Formula; Space group; System; Method; Remark; Result; lab value
K2ZrTiO6; Cm, monoclinic; +1.6% uniaxial strain along [100]; r2SCAN meta-GGA; -; atomic volume 13.5 A^3/atom; -
C4H5BrClN3; P-1, triclinic; -; rVV10; -; atomic volume 11.8 A^3/atom; volume = 11.97 Å³/atom (158 K, diffraction)
Ge6SSeTe4; Cm, monoclinic; -; DFT (PBEsol); -; "density ρ 5.280 g cm⁻³; mean nearest-neighbour (NN) spacing 2.661 Å; a 18.38 Å; b-axis length 3.962 Å; cell parameter along the c axis 10.15 Å; β (conventional cell) 115.9 °"; -
CoPt5; C2/m; at 16 GPa; r2SCAN+rVV10; -; "average DOS within approximately ±0.2 eV of the Fermi level 0.970 states/eV per atom; spin polarisation near the Fermi level -25.57 %; maximum site-projected spin moment 2.218 μB"; -
zirconium(IV) molybdate (ZrMo2O8); P-3m1, trigonal; -1% uniaxial strain along [1-100]; vdW-DF-C09; doubtful; hole eff. mass (directional harmonic avg.) 4.367 mₑ; -
C2H12Ga2N2; P2_1/c, monoclinic; at 2 GPa; DSH; -; calculated electronic band gap 7.42 eV; -
Hf2ZrNbO8; C2/m, monoclinic; -; r2SCAN meta-GGA; -; average nearest-neighbor distance at the 6-coordinate Nb site 2.051 Å; -
CdAlSbTe; R3m, rhombohedral; -; DFT (PBEsol); -; "C33 88.44 GPa; C44 18.24 GPa; ν_VRH 0.307; isotropic aggregate V_P 3.827 km/s; v_t (polycrystal) 2.020 km/s; θ_D from elastic constants 212.9 K"; -
FeCo3; P-6m2; -; HSE06 hybrid DFT; -; calculated electronic band gap 0.00 eV; -
Ba3Ga4Ge2; C2/m, monoclinic; +1.5% biaxial strain in the (001) plane; MACE-MPA-0 (machine-learned potential); -; "strain energy per atom 3.071 meV/atom; direction-averaged in-plane stress σ_ip (positive for tension) 1.117 GPa"; -
rocksalt mercury oxide; -; at 16 GPa; r2SCAN meta-GGA; -; atomic volume 13.2 A^3/atom; HgO (Imm2) at ambient pressure: volume = 16.13 Å³/atom (diffraction)
HfTiCSi; Pm, monoclinic; -; PET-OMAD-S (machine-learned potential); without LO-TO splitting; highest-frequency Γ mode without LO–TO splitting 631 cm^-1; -